First-principles data

crystal, space group, system, experimental value, theory, remark, result
SrAgAuSnS4, C2, -, -, r2SCAN, -, bulk modulus 33 GPa
Ti6InGaSe, F-43m, -, -, TM, -, computed band gap 0.2 eV
Pt2AgCuAl4, Pmm2, "Cd-for-Al substitution (site 4 of 4), site fraction 1/16", -, r2SCAN, -, lattice constant a 3.875 Å; lattice constant b 3.878 Å; lattice constant c 7.956 Å; mean distance from the doped site to its 12 nearest neighbours 2.805 Å; change in volume per atom 1.211 %
Ta3W5, P4/mmm, "(110) surface, 11.3 Å thick", -, PBEsol, -, surface energy 3.3 J/m2
Fr2Pd3Te4, Fmmm, "(110) surface, 6.0 Å thick", -, HSE06, -, computed band gap 0.4 eV
ZnCd7S2Se4Te2, Imm2, -, -, MACE-MPA-0 (machine-learned potential), -, shear modulus (Hill average) 14.19 GPa; Young's modulus (Hill average) 38.03 GPa; highest zone-centre vibration of the computed cell 220.4 cm⁻¹; energy of mixing from Cd4SSe2Te and Zn4SSe2Te in the Amm2 structure 21.51 meV/atom; Poisson's ratio (Hill average) 0.340; longitudinal speed of sound in a polycrystal 3.368 km/s
kesterite CZTSe, I-4, "Hf-for-Cu substitution (site 1 of 2), site fraction 1/10", -, r2SCAN, -, lattice constant a 5.744 Å; lattice constant c 11.60 Å; mean distance from the doped site to its 4 nearest neighbours 2.528 Å; change in volume per atom 3.585 %
dhcp iron monohydride, -, "(11-20) surface, 5.2 Å thick", -, PBEsol, -, surface energy 2.3 J/m2
Zn6S5Se, C222, "neutral S vacancy (site 1 of 3), 24-atom cell", -, DD-RSH-CAM, -, computed widest gap near the Fermi level 2.784 eV; computed gap between filled and empty levels 2.784 eV
BaMoO3, P63/mmc, "Sc substituting for Mo, 1 in 8", -, r2SCAN, -, substitution energy -4.3 eV
TiSn4S9Se, P1, "neutral vacancy on the S sublattice (site 6 of 9), 30-site supercell", -, LDA, -, computed gap between filled and empty levels 0.000 eV
Hf8C4N, R-3m, -, -, r2SCAN, -, density of states within about 0.4 eV of the Fermi level 0.338 states/eV per atom
RuCrO4, Cmmm, "(010) surface, 9.6 Å thick", -, PBEsol, doubtful, net moment 0.4 μB/atom
Mn2RuSn, F-43m, "(110) surface, 4.3 Å thick", -, HSE06, -, work function 4.3 eV
Fe2Co3Ni2, -, "slab model of the (100) surface, ~8 Å thick, indexed on the ordered crystal's axes, outermost Fe replaced by Cu", -, HSEsol, -, work function 4.4 eV
D022 NbPd3, -, "Cd-for-Nb substitution, site fraction 1/9", -, PBEsol, -, density of states within about 0.4 eV of the Fermi level 0.515 states/eV per atom
CoNi2Ga3, P4/mmm, "(101) surface, 10.7 Å thick", -, HSE06, -, density of states within about 0.2 eV of the Fermi level 0.299 states/eV per atom
Ca5Ga3, Fmmm, "neutral vacancy on the Ga sublattice (site 2 of 3), in the gallium-rich limit, using a cell of 32 atoms", -, PET-OMAD-S (machine-learned potential), -, defect formation energy 1.2 eV
FeCo3Ni4, R3m, "(11-20) surface, 3.7 Å thick", -, r2SCAN, -, density of states within about 0.2 eV of the Fermi level 0.840 states/eV per atom; spin polarisation near the Fermi level -80.31 %; largest spin moment on one atom 3.212 μB
Hf6CN, P-31c, "neutral H interstitial, 32-atom cell", -, PBEsol, -, density of states within about 0.4 eV of the Fermi level 0.690 states/eV per atom
Pb4SnTe5, Immm, "(100) surface, 4.5 Å thick", -, SevenNet-l3i5 (machine-learned potential), -, surface energy 0.2 J/m2
Hf4SnSe9Te, Cm, "2D sheet, 1-layer", -, rVV10, -, density of states within about 0.2 eV of the Fermi level 0.174 states/eV per atom
CdHg4STe4, Imm2, "(100) surface, 6.8 Å film", -, GAM, -, computed band gap 1.0 eV
AuCoS2, P63/mmc, -, -, r2SCAN, -, mean electron mass 0.54 m_e
Rh9BiP5, P2, well-separated dopants, -, HSE06, -, density of states within about 0.4 eV of the Fermi level 0.304 states/eV per atom
In4GaN5, Imm2, "(100) surface, 3.4 Å thick", -, r2SCAN+SOC, -, electron affinity 4.0 eV
BaIrGe, P213, -, -, r2SCAN, -, volume 26 Å³/atom
Ge2Si5C5, P3m1, "Sn-for-Si substitution (site 3 of 5), site fraction 1/20", -, GFN1-xTB (tight binding), -, density of states within about 0.4 eV of the Fermi level 0.122 states/eV per atom
Mo2Se3Te, C2/m, "2D sheet, 2L", -, vdW-DF-cx, -, electron affinity 3.8 eV
rhombohedral BiFeO3, R3c, -, "ordered moment = 4.11 μB (rhombohedrally distorted perovskite, single crystal, for Fe)", HISS, -, computed widest gap near the Fermi level 4.148 eV; computed gap between filled and empty levels 4.148 eV; largest spin moment on one atom 4.145 μB
ScHfRhZn, F-43m, "neutral Zn vacancy, 32-atom cell", -, r2SCAN, -, mean outward shift of the defect site's first shell of neighbours -0.081 Å; largest shift of a host atom 0.102 Å
Ba2In3Bi2, C2/m, "(100) surface, 17.3 Å film", -, HSE12s, -, computed band gap 0.0 eV